MACE-MPA-0 (machine-learned potential) run on Ge2 Sn1 (P3m1) finished: incompressibility = 58 GPa
AM05 run on cubic CsGeI3 finished: incompressibility = 19 GPa
PET-MAD-S 1.6 (machine-learned potential) run on F12 Ga1 Rb4 Ta1 (P-3m1) finished: incompressibility = 21 GPa
PET-MAD-S 1.6 (machine-learned potential) run on Cd1 S4 Zn3 (P-43m), lattice parameters set to CdZn3Se4 values finished: incompressibility = 36 GPa
PET-OMAD-S (machine-learned potential) run on Nb1 Sc1 Te2 (P-3m1) finished: incompressibility = 93 GPa
PET-OMAD-S (machine-learned potential) run on Hf1 Mo5 N6 (C2/m) finished: incompressibility = 323 GPa
EAM (force field) run on Al3 Cu1 (C2/m) finished: incompressibility = 151 GPa
Tersoff (force field) run on Si (Ia-3) finished: incompressibility = 96 GPa; vs experiment: bulk modulus = 117 GPa (Si-III (bc8), pressure derivative fixed at 5, compression)
LDA run on Au1 Ga1 Zn1 (F-43m) finished: incompressibility = 110 GPa
PET-OMAD-S (machine-learned potential) run on Cd2 Mg1 (Fd-3m) finished: incompressibility = 54 GPa
PBE run on Ge1 O4 Si1 (Cmmm) finished: incompressibility = 237 GPa
PBEsol run on YInN2 (P4/mmm) finished: incompressibility = 163 GPa
PBEsol run on Ni1 Pd1 (P-6m2) finished: incompressibility = 206 GPa
MACE-MPA-0+D3(BJ) (machine-learned potential) run on Ba1 O6 Sr1 Zr2 (Fm-3m) finished: incompressibility = 159 GPa
PET-OMAD-S (machine-learned potential) run on Au1 Cu2 I3 (P3m1) finished: incompressibility = 46 GPa
PET-OMAD-S+D3(BJ) (machine-learned potential) run on In5Al2SbAs6 (Imm2) finished: incompressibility = 60 GPa
PET-MAD-S 1.6+D3(BJ) (machine-learned potential) run on N4 Zr3 (Fd-3m) finished: incompressibility = 221 GPa; vs experiment: N4 Zr3 (cubic (c-N4 Zr3), I-43d): bulk modulus = 219 GPa
GFN1-xTB (tight binding) run on Co3 Ru1 Si8 (C2/m) finished: incompressibility = 162 GPa
PET-OMAD-S (machine-learned potential) run on rock-salt AgCl (Fm-3m) finished: incompressibility = 53 GPa; vs experiment: bulk modulus = 44.03 GPa
SevenNet-0 (machine-learned potential) run on O6 Pb2 Ta1 Ti1 (Fm-3m) finished: incompressibility = 175 GPa
rVV10 run on α-Ge finished: incompressibility = 54 GPa; vs experiment: bulk modulus = 77.2 GPa (diamond, 298 K)
rev-vdW-DF2 run on B2 RuHf finished: incompressibility = 204 GPa
PBE run on Ge1 O4 Zr1 (Cmmm) finished: incompressibility = 199 GPa; vs experiment: Ge1 O4 Zr1 (I41/a): bulk modulus = 238 GPa
r2SCAN+rVV10 run on YN (F-43m) finished: incompressibility = 120 GPa
PET-MAD-S 1.6 (machine-learned potential) run on Ge1 Si1 (P63/mmc) finished: incompressibility = 84 GPa
revPBE+D3(BJ) run on rock-salt GaAs (Fm-3m) finished: incompressibility = 88 GPa; vs experiment: GaAs (F-43m): bulk modulus = 74.8 GPa
SevenNet-l3i5 (machine-learned potential) run on As1 Ga1 Ti6 (P-6m2) finished: incompressibility = 139 GPa
SevenNet-0 (machine-learned potential) run on C2 Nb1 Si1 (P63mc) finished: incompressibility = 194 GPa
r2SCAN run on Ge2 Re1 (I4/mmm) finished: incompressibility = 186 GPa
PET-OMat-S (machine-learned potential) run on Al3 Ga3 La2 Pd4 (P6/mmm) finished: incompressibility = 101 GPa
Stillinger-Weber (force field) run on Se2 Te3 Zn5 (R3m) finished: incompressibility = 73 GPa
PET-MAD-S 1.6 (machine-learned potential) run on N2 Sc1 Y1 (P4/mmm) finished: incompressibility = 162 GPa